Au-Cu-In-Sn compound AuCuIn2Sn4 in P-3m1, no. 164, (10-10) biaxial strain, ε = -2.4% / PET-OMat-S (machine-learned potential) / V/N 26.0 Å3/atom
GeO4Zr in I-4m2, no. 119, (110) biaxial strain, ε = +1.5% / rigid-ion Morse (force field) (remark: doubtful: it relaxed to a cell whose proportions differ from the given one's by over 8%) / V/N 12.5 Å3/atom; vs expt.: unstrained GeO4Zr (I41/a): volume = 10.41 Å³/atom (diffraction)